In the lab, YbS (Fm-3m) shows a zone-centre TO phonon of 199 cm⁻¹ (IR).
Task: estimate the MS2 result for NaCl-type ytterbium(II) sulfide.
Answer: zone-center TO phonon frequency 242 1/cm

Q: What does vdW-DF2 give for NaVSi2O6 pyroxene (remark: in its own antiferromagnetic order)?
A: The magnetization M is 0.00 Bohr magnetons per atom.

Q: What does HSE06 with spin-orbit coupling give for AgPd(IO3)3 (space group P-1) (on the r2SCAN structure)?
A: The computed electronic band gap is 3.26 eV.

In experiments on Zr3N4 (I-43d), the volume is 10.94 Å³/atom (diffraction).
Q: What does SCAN give for c-trizirconium tetranitride (space group I-43d, #220)?
A: The volume is 11.1 Å³/atom.

Experiment gives Cr3Ga (Pm-3n) a = 4.645 Å (Cr3Si type).
Q: What does r2SCAN+D3 give for A15 Cr3Ga?
A: The a is 4.822 angstrom.

Q: What does GLLB-SC give for SrHI3O9 (space group P21/c, #14) (r²SCAN-relaxed geometry)?
A: The computed electronic band gap is 5.36 eV.

When Zn2In2S5 (R3m) is measured, the volume is 22.00 Å³/atom (diffraction).
Q: What does r2SCANh give for Zn2In2S5 (space group R3m, #160)?
A: The volume is 22.1 Å³/atom.

Task: estimate the r2SCAN+rVV10 result for beryllonite (NaBePO4) (space group P21/c).
Answer: ε(0) 6.2

Measurements on USi3 (Pm-3m) find a = 4.04 Å (Cu3Au type).
Task: estimate the r2SCANh result for USi3 (space group Pm-3m).
Answer: a 4.025 angstrom

In experiments on KTiO(AsO4) (Pna21), the size of the birefringence is 0.0863 (at 1064 nm).
Q: What does PBE+D3 give for KTiO(AsO4) (space group Pna21) (remark: of the electrons alone, at long wavelengths)?
A: The refractive index n is 1.95 and the birefringence Δn is 0.130.

Q: What does DFT (LDA) give for Na2In2GeSe6 (space group Cc, #9)?
A: The a is 12.478 angstrom, the lattice constant b is 8.002 angstrom, the lattice parameter c is 12.606 angstrom and the crystallographic angle β is 109.29 °.

Measurements on Li2In2GeS6 (Cc) find a band gap of 3.45 eV.
Q: What does LC-ωPBE give for Li2In2GeS6 (space group Cc) (on the r2SCAN structure)?
A: The computed direct band gap is 8.08 eV.